compound; space group; case; functional; volume [Å³/atom]; measured
hexagonal CCdZr2; P6_3/mmc; -; DFT-PBEsol; 18; -
rhombohedral Al2Ga3In2P7; R3m; -1.5% uniaxial strain along [1-100]; DFT-PBEsol; 21; -
rhombohedral Fe4Hf3Sn; R-3m; -; MACE-MPA-0 (machine-learned potential); 15; -
trigonal HMgRaSb; P3m1; -; DFT-PBEsol; 26; -
monoclinic Rb2S4SrZn2; C2/m; -; SevenNet-0 (machine-learned potential); 27; -
orthorhombic LaN2OTa; Fmmm; -; DFT-PBEsol; 13; -
orthorhombic BeCdSe3Zn; Imm2; -; DFT-PBEsol; 22; -
monoclinic As2BaF8; C2/m; -; rev-vdW-DF2; 15; -
trigonal GaIn2N3Ni9; P-3m1; -; DFT-PBEsol; 11; -
monoclinic AgPd; P2_1/m; -; MACE-MPA-0 (machine-learned potential); 17; -
hexagonal Cu7Rh; P-6m2; -; DFT-PBEsol; 13; -
tetragonal CoGa5U; P4/mmm; +1% biaxial strain in the (001) plane; DFT (LDA); 16; unstrained CoGa5U (P4/mmm): volume 17.21 Å³/atom (diffraction)
orthorhombic C2CuTb; Amm2; -; SevenNet-0 (machine-learned potential); 13; -
tetragonal Nb12Ta2Ti; I4/m; -; PET-MAD-S 1.6 (machine-learned potential); 18; -
tetragonal CHN; I4mm; at 3 GPa; r2SCAN+D3(BJ); 10; -
Ti2Pd2GaSb; Ama2; -; PET-OMat-S+D3(BJ) (machine-learned potential); 18; -
orthorhombic In2STe2; Imm2; -; DFT-HSE06; 34; -
orthorhombic Ag3Cu4Pt; Pmm2; +0.5% biaxial strain in the (100) plane; DFT-r2SCAN; 14; -
rhombohedral Al4NiRh2; R-3m; -4.5% biaxial strain in the (0001) plane; DFT-r2SCAN; 14; -
tetragonal ordered ZrTa1.5Nb0.5N; P4mm; +0.8% biaxial strain in the (001) plane; DFT-PBEsol; 15; -
monoclinic AuCaGeNaS4; C2; -; DFT-PBEsol; 23; -
monoclinic Ag2CdS3SiTe; Cm; -; DFT-HSE06; 24; -
hexagonal Cu2La2PbSn; P-6m2; -; PET-OMAD-S (machine-learned potential); 24; -
rhombohedral ordered Cd0.2Hg0.6Mg0.2Te; R3m; -; vdW-DF2; 40; -
orthorhombic Pd7Pt; Cmmm; +3% uniaxial strain along [001]; DFT-PBEsol; 15; -
trigonal AlCuF6; P-3; -0.8% biaxial strain in the (0001) plane; MACE-MPA-0+D3(BJ) (machine-learned potential); 11; -
monoclinic MoNb10; C2/m; at 6 GPa; PET-OMat-S (machine-learned potential); 17; -
orthorhombic MoSe4Ti; Cmm2; -; r2SCAN+rVV10; 22; -
orthorhombic Nb5P6Ta; Amm2; -3% biaxial strain in the (100) plane; DFT-r2SCAN; 15; -
Rh2Cu3; R-3m; -; r2SCAN+rVV10; 12; -
VFe2S4; Cm; -; MACE-MPA-0 (machine-learned potential); 14; -
Ta2Ni5Pd5; Pmmm; -; EAM (force field); 14; -